| Formula | Symmetry | Case | Theory | Remark | Atomic volume [Å³ per atom] | experiment |
|---|---|---|---|---|---|---|
| 4H-silicon carbide | - | starting from the P63mc structure | PBEsol | - | 10.3 | SiC (R3m): volume = 10.33 Å³/atom (diffraction) |
| D88 pentamolybdenum trisilicide | - | -3% uniaxial strain parallel to [0001] | PBE | - | 14.4 | unstrained Mo5Si3 (I4/mcm): volume = 14.17 Å³/atom (diffraction) |
| ordered Ge0.75Si0.25 | R3m, No. 160 | under biaxial strain of -2.25% in the (0001) plane | PET-OMat-S (machine-learned potential) | - | 22.0 | - |
| W4NbC5 | P-6m2, No. 187 | - | MACE-MPA-0 (machine-learned potential) | - | 10.5 | - |
| ordered In0.5Ga0.5Sb | P3m1, No. 156 | 6 GPa | LDA | - | 28.2 | - |
| tetragonal Ni2BaAs2 | I4/mmm, No. 139 | - | SevenNet-0 (machine-learned potential) | - | 20.4 | - |
| strontium aluminum niobate | P4/mmm, No. 123 | - | PBE | - | 12.3 | - |
| GeCd3Zn2O6 | P3m1, No. 156 | - | PBE | - | 15.0 | - |
| CuFCl | F-43m, No. 216 | - | PBE | - | 14.8 | - |
| ordered Ga0.5Al0.5 | R-3m, No. 166 | - | PET-OMat-S (machine-learned potential) | - | 17.5 | - |
| AlMn2ScC | P4/mmm, No. 123 | moments aligned ferromagnetically | PBEsol | - | 12.6 | - |
| Si2CGe | P3m1, No. 156 | - | PBEsol | - | 14.9 | - |
| ordered Ni2Sn0.5Si0.5 | P-6m2, No. 187 | - | PBE | - | 12.6 | - |
| Al2In4P3As3 | Pmm2, No. 25 | - | PBEsol | - | 24.9 | - |
| Ga2AlIn3P6 | P31m, No. 157 | - | PET-OMat-S (machine-learned potential) | - | 23.6 | - |
| MnRuPt3Ni3 | P4mm | - | SevenNet-0 (machine-learned potential) | doubtful: it relaxed to a cell whose proportions differ from the given one's by over 8% | 13.1 | - |
| Pt2RuTiSi8 | P2/m, No. 10 | 4 GPa | PBEsol | - | 15.2 | - |
| AlGa2Sc3N6 | P3m1, No. 156 | - | MACE-MPA-0 (machine-learned potential) | - | 12.9 | - |
| VNb2TaN4 | R3m, No. 160 | 4.5 GPa | PET-OMat-S (machine-learned potential) | - | 10.4 | - |
| ordered In0.6Ga0.4Sb | Cm, No. 8 | +2.4% uniaxial strain parallel to [100] | r2SCAN | - | 33.1 | - |
| ordered Ge0.5Sn0.5S2 | I-4, No. 82 | - | LDA | doubtful: it relaxed to a cell whose proportions differ from the given one's by over 8% | 23.6 | - |
| Ta2W2C3N | Fmm2 | - | PBE | - | 10.9 | - |
| ThSbS | P4/nmm, No. 129 | - | r2SCAN | - | 25.2 | - |
| InGa3P4 | Cm | +3.6% biaxial strain in the (100) plane | PET-MAD-S 1.6 (machine-learned potential) | - | 22.7 | - |